- CuHg2GaS4 (space group I-4): PBEsol E_form -0.41 eV/atom
- rhombohedral Ga₂AsSb (space group R-3m): r²SCAN K_0 70 GPa
- trigonal RuNb₂TiN₄ (space group P-3m1): SevenNet-0 (machine-learned potential) E_form -0.73 eV/atom
- tetragonal Ti₂BaAs₂O (space group P4/mmm): HSE06 DOS near E_F (about ±0.4 eV) 0.365 states/eV per atom
- monoclinic AgAu₂Cu₂ (space group C2/c): r²SCAN average distance from Au to its 12 nearest neighbors 2.779 Å, average distance from Cu to its 12 nearest neighbors 2.773 Å
- rhombohedral W₃V₂ (space group R-3m): r²SCAN intrinsic resistivity at 300 K 6.3 μΩ cm
- SrMg2PtGa (space group I4mm): r²SCAN volume 23.0 Å3/atom
- hexagonal Mn3Ge (space group P63/mmc), -2.25% uniaxial strain along [0001], other dimensions held: LDA (VWN) DOS near E_F (about ±0.2 eV) 1.444 states/eV per atom, spin polarization near E_F -19.00 %, largest atomic spin magnetic moment 1.973 Bohr magnetons [experiment: unstrained Mn3Ge (D0_19, P63/mmc): ordered moment = 2.4 μB (for Mn, 77 K, composition Mn3.4Ge)]
- tetragonal B₂CS (space group I-42d): HSE06 (remark: doubtful: it includes the strain energy of another functional's geometry) E_form -0.23 eV/atom
- monoclinic CdSr₂BaTe₄ (space group P2/m): MACE-MPA-0 (machine-learned potential) (remark: without LO-TO splitting) highest optical phonon frequency at Γ 140 cm^-1
- tetragonal W₃Nb (space group P4/mmm): RPA@r2SCAN E_form -0.05 eV/atom
- tetragonal AgPtLa₂ (space group P4/mmm): PET-OMat-S (machine-learned potential) E_form -0.68 eV/atom
- NbW (space group Fd-3m), -3% uniaxial strain along [001]: PBEsol volume 16.2 Å3/atom
- tetragonal MoCaSe₄ (space group I4₁/a), constrained to the SrMoSe₄ lattice: PBEsol (remark: doubtful: the gap is so narrow that the bands may be crossed or inverted) calculated E_gap 0.14 eV
- monoclinic AuPS₂ (space group Cm): r2SCAN+D3(BJ) lowest zone-centre optic mode frequency (negative when imaginary) 93.27 cm^-1
- cubic PdTa₃ (space group Pm-3n): r²SCAN E_form -0.16 eV/atom
- orthorhombic In₅Sb₃Te₃ (space group Pmm2): PET-MAD-S 1.6 (machine-learned potential) volume 36.4 Å3/atom
- trigonal Sn₂NiAuPd (space group P3m1), -0.5% (10-10) biaxial strain: PBEsol volume 18.0 Å3/atom
- KNa2ZnH5 (space group Immm): B3PW91 calculated E_gap 2.32 eV
- tetragonal Ti₂ZrLuP₂ (space group I4mm), +1.5% (001) biaxial strain, out-of-plane dimension fixed: r²SCAN ⟨d_NN⟩ 2.693 Å, distance from titanium to the closest atom in its first coordination shell 2.636 Å, distance from titanium to the furthest atom in its first coordination sphere 2.688 Å
- trigonal Ge₄S₃SeTe₄ (space group P3m1): rVV10 DOS near E_F (about ±0.4 eV) 0.636 states/eV per atom
- CdTe (space group P42/mnm): r²SCAN (remark: doubtful) static dielectric constant κ 9.9 [experiment: CdTe (zincblende, F-43m): static permittivity = 10.2 (300 K)]
- monoclinic AuV₂ (space group C2/m), -0.8% uniaxial deformation along [001]: r2SCAN+SOC volume 14.5 Å3/atom
- tetragonal GaAuTe₂ (space group I-42d), +1.2% uniaxial deformation along [110]: PBEsol a-axis length 6.245 Å, lattice parameter c 12.16 Å, calculated density 7.314 g/cm³, ⟨d_NN⟩ 2.665 Å, distance from gallium to the closest atom in its first coordination shell 2.652 Å, distance from gallium to the furthest atom in its first coordination sphere 2.659 Å
- tetragonal RuMo₂Ti (space group I4/mmm): WC (remark: doubtful: it includes the strain energy of another functional's geometry) E_form -0.22 eV/atom
- orthorhombic InS (space group Pnnm), +1.6% (001) biaxial strain: LDA (remark: doubtful: the result may owe much to the strain of another method's geometry) calculated minimum direct energy gap 1.585 eV [experiment: unstrained InS (orthorhombic, Pnnm): smallest direct gap = 2.58 eV (single crystal, 10 K, optical absorption)]
- cubic RhMgSb (space group F-43m): PET-OMat-S (machine-learned potential) (remark: without LO-TO splitting) highest optical phonon frequency at Γ 239 cm^-1
- cubic NbScSr₂O₆ (space group Fm-3m), constrained to the Ba₂ScNbO₆ lattice: HSE06 calculated minimum direct energy gap 4.220 eV
- tetragonal AgAuMg₆ (space group I4/mmm): HSE06 lowest zone-centre optic mode frequency (negative when imaginary) 44.58 cm^-1
- rhombohedral Al₃RhS₆ (space group R-3), uniaxial [0001] strain of +1.6%, laterally clamped: LDA calculated E_gap 0.89 eV
- Sc2GeS (space group R-3m): r²SCAN calculated density 4.133 g/cm³, ⟨d_NN⟩ 2.692 Å, a-axis length 3.785 Å, lattice parameter c 18.90 Å, mean Ge-site bond distance (CN = 6) 2.691 Å
- orthorhombic MoNb₃CN₂ (space group Immm): MACE-MPA-0 (machine-learned potential) Voigt–Reuss–Hill shear modulus 101.6 GPa, E_VRH 271.9 GPa, Poisson's ratio (Hill) 0.338, longitudinal sound speed in the polycrystalline material 7.128 km s⁻¹, transverse elastic wave velocity in the polycrystal 3.526 km s⁻¹, Debye characteristic temperature from elastic data 514.2 K